First-principles data

When SeTeY2 in R3m is calculated with DFT (PBEsol), the volume is 25.5 Å³ per atom.

When MgScAlSe4 in Imma is calculated with DFT (r2SCAN), the volume is 23.3 Å³ per atom.

When La2PS in R-3m is calculated with DFT (r2SCAN), the volume is 26.7 Å³ per atom.

When Cu2Rb2S4Th in C2/m is calculated with hybrid DFT (HSE06), the volume is 24.7 Å³ per atom.

When AgK in Pm-3m is calculated with r2SCAN+rVV10, the volume is 31.7 Å³ per atom.

When AlGa3Ir4 in Im-3m is calculated with DFT (r2SCAN), the volume is 13.7 Å³ per atom.

We ran DFT (r2SCAN) on IrO9P3 in Cc and found that its volume is 12.1 Å³ per atom.

We ran r2SCAN+U on O3ScTi in R-3 and found that its volume is 11.2 Å³ per atom.

When InPt in P213 (spin-unpolarized) is calculated with DFT (r2SCAN), the volume is 18.0 Å³ per atom.

When BaS5Si2 in I-42d is calculated with DFT (r2SCAN), the volume is 25.3 Å³ per atom.

When B6O13Zn4 (I-43m) is measured, the volume is 9.07 Å³/atom (80 K, diffraction). We ran r2SCAN+rVV10 on B6O13Zn4 in I-43m and found that its volume is 9.0 Å³ per atom.

When Eu2CBi in Cc is calculated with r2SCAN+rVV10, the volume is 26.7 Å³ per atom.